Computed values

AM05 predicts that ordered Ta0.5Nb0.5O2 in Cmmm, no. 65 has a density of states within about 0.2 eV of the Fermi level of 0.466 states/eV per atom.
MACE-MPA-0 (machine-learned potential) gives B2 HfRu in Pm-3m a bulk modulus of 196 GPa.
r²SCAN gives NiGe in P213, no. 198 a density of states within about 0.2 eV of the Fermi level of 0.353 states/eV per atom.
PBE+D3 gives a sheet of BiSbTe3 (+1.5% biaxial strain in its plane) a lowest optical phonon at the zone centre (negative if imaginary) of 43.35 cm⁻¹.
GGA-PBE predicts that LiCo2O4 in P2/m, no. 10 (uniaxial strain ∥ [010]: +1.5%, transverse dimensions constant) has a theoretical band gap of 0.00 eV.
GGA-PBE gives B5N2P3 in Imm2 a lattice constant a of 2.972 Å, a lattice constant b of 14.80 Å, a lattice constant c of 4.218 Å, a density of 3.134 g/cm³, a mean distance to the nearest neighbour of 1.720 Å and a shortest distance from B to its first shell of neighbours of 1.590 Å.
PBE+U gives SrGdCuSe3 in Pnma, no. 62 a largest spin moment on one atom of 6.870 μB.
MACE-MPA-0 (machine-learned potential) gives Fe2RuNi2 in R-3m, no. 166 (remark: without LO-TO splitting) a highest zone-center phonon frequency of 255 cm-1.
r²SCAN gives IrCu4Al7 in Pmmm, no. 47 a density of states within about 0.4 eV of the Fermi level of 0.304 states/eV per atom.
GGA-PBE predicts that AuAg9In2 in Cmmm, no. 65 (+1.2% (001) biaxial strain) has a lattice constant a of 6.013 Å, a lattice constant b of 18.05 Å, a lattice constant c of 4.131 Å, a density of 10.35 g/cm³, a mean distance to the nearest neighbour of 2.954 Å and a shortest distance from Au to its first shell of neighbours of 2.936 Å.
r²SCAN predicts that As2Pb2O7 in Fd-3m, no. 227 has a lattice constant a of 10.31 Å, a density of 8.203 g/cm³ and a mean distance to the nearest neighbour of 2.017 Å. As measured, As2Pb2O7 (phase not stated) has a density of 6.85 g/cm³ (288 K, specific gravity 15/15 C).
Buckingham (force field) predicts that bronze-phase TiO2 (-0.8% (001) biaxial strain) has a volume of 11.8 Å³/atom. When unstrained TiO2 (P42/mnm) is measured, the volume is 10.41 Å³/atom (diffraction).
GGA-PBE gives ordered HgSe0.5Te0.5 in P-4m2, no. 115 (-3% strain applied along the [001] axis) a lowest optical phonon at the zone centre (negative if imaginary) of 18.26 cm⁻¹.
MACE-MPA-0+D3(BJ) (machine-learned potential) predicts that ε-InSe in P-6m2, no. 187 has a formation energy of -0.50 eV/atom. Experimentally, InSe (rhombohedral, R3m) has a formation enthalpy of -118 kJ/mol, or -0.6115 eV/atom (298 K).
GGA-PBEsol predicts that InAlO3 in R32, no. 155 (under biaxial strain of +1.6% in the (11-20) plane, other dimensions fixed) has a mean distance to the nearest neighbour of 1.989 Å, a shortest distance from Al to its first shell of neighbours of 1.934 Å and a longest distance from Al to its first shell of neighbours of 2.011 Å.
GFN1-xTB (tight binding) predicts that ordered Sn0.2Ge0.4Si0.4 in R3m, no. 160 (remark: without LO-TO splitting) has a highest zone-center phonon frequency of 402 cm-1.
PBE+U predicts that V2WO8 in Cm, no. 8 has a lattice constant a of 19.44 Å, a lattice constant b of 3.772 Å, a lattice constant c of 3.997 Å and a β of the conventional cell of 90.10 °.
GGA-PBEsol predicts that GaIn5N6 in P3m1 (+1.2% uniaxial strain along [0001]) has an energy relative to the unstrained cell of 1.288 meV/atom and a uniaxial stress, positive in tension of 2.442 GPa.
LDA predicts that PbMgSeTe in P3m1, no. 156 has a volume of 32.9 Å³/atom.
GGA-PBEsol gives RbKCu2O4 in Amm2, no. 38 (+0.8% (001) biaxial strain) a longest distance from Rb to its first shell of neighbours of 2.893 Å and a strain normal to the (001) plane of -0.586 %.
LDA gives Ge-III a volume of 20.3 Å³/atom. As measured, it has a volume of 20.45 Å³/atom (diffraction).
AM05 predicts that Pt in Fm-3m, no. 225 has a bulk modulus of 293 GPa. In experiments on Pt (Fm-3m), the bulk modulus is 278 GPa.
PET-MAD-S 1.6 (machine-learned potential) gives Sn2Re2S7Se in P3m1 (remark: doubtful: it includes the strain energy of another functional's geometry) a formation energy of -0.20 eV/atom.
MACE-MPA-0 (machine-learned potential) gives Pd3Ni3Mn2N2 in P4mm, no. 99 a bulk modulus of 159 GPa.